Al$_5$Co$_4$Mo (P4/mmm) by HSE03 -> density of states N(E) averaged over approximately E$_F$ ± 0.2 eV 0.333 states/eV per atom
BGaN$_2$ (Aem2), on the lattice of AlBN2 by r2SCAN+rVV10 -> directional harmonic mean hole mass ⟨1/m$_h$*⟩⁻¹ 1.101 m₀
Mg$_2$N$_3$P (Cmc2$_1$), +1.5% uniaxial strain along [001] by RS-DDH -> calculated E$_g$^dir 6.492 eV, optical transition energy (median) 11.43 eV
SnMn2SeS2 (C2/m), on the lattice of SnPt2SeS2 by HSE -> density of states N(E) averaged over approximately E$_F$ ± 0.4 eV 0.124 states/eV per atom, spin polarisation in the vicinity of the Fermi level 88.46 %, largest atomic spin magnetic moment 4.538 Bohr magnetons
CO2-III (Cmce), +2.4% uniaxial strain along [100] by rev-vdW-DF2 -> directional harmonic mean hole mass ⟨1/m$_h$*⟩⁻¹ 2.992 m₀, strain energy per atom 0.204 meV/atom, longitudinal stress in uniaxial tension (+) or compression (−) 0.319 GPa
AuCu$_2$Sn$_4$ (C2/m) by vdW-DF-cx -> density of states N(E) averaged over approximately E$_F$ ± 0.2 eV 0.373 states/eV per atom
selenium (Pm$\bar{3}$m) by LDA -> bulk modulus B$_0$ 83 GPa [lab value: Se (P3121): bulk modulus = 8.3 GPa (298 K)]
FeIr$_3$ (Pm$\bar{3}$m), +1.6% uniaxial strain along [001] by r²SCAN -> net magnetization 0.00 μB per atom
B$_4$Mn$_2$Mo (Immm) by r²SCAN -> volume 8.6 Å^3/atom
Ga$_2$Ge$_2$Te$_5$ (P$\bar{3}$m1), -0.5% biaxial strain in the (0001) plane by optB88-vdW -> calculated bandgap energy 0.00 eV
Cd$_2$HgMg$_3$Se$_6$ (P3m1), at 4 GPa by LDA -> directional harmonic mean hole mass ⟨1/m$_h$*⟩⁻¹ 0.306 m₀
ordered Mg$_{0.5}$Zn$_{0.5}$Se (Cm) by SG4 -> volume 24.2 Å^3/atom
Ag$_3$CoSr$_4$ (R$\bar{3}$m) by r2SCAN+rVV10 (remark: not the ground state) -> volume 28.4 Å^3/atom
Y2NBi (P4/nmm) by PET-MAD-S 1.6 (machine-learned potential) -> G$_H$ 26.70 GPa, aggregate Young's modulus Y (VRH) 71.30 GPa, elastic stiffness constant C$_{11}$ 112.5 GPa, elastic stiffness constant C$_{12}$ 104.7 GPa, elastic stiffness constant C$_{13}$ 20.31 GPa, elastic stiffness constant C$_{33}$ 140.5 GPa
MgPt4Ag (F-43m) by PET-OMat-S (machine-learned potential) -> wavenumber of the lowest-lying optical phonon at the Brillouin zone centre (negative if imaginary) -31.70 1/cm
monoclinic AgCNS, -1% biaxial strain in the (100) plane by LC-ωPBE -> calculated bandgap energy 8.49 eV [lab value: AgCNS (C2/c): band gap = 3.4 eV (powder, nanostructure, diffuse reflectance)]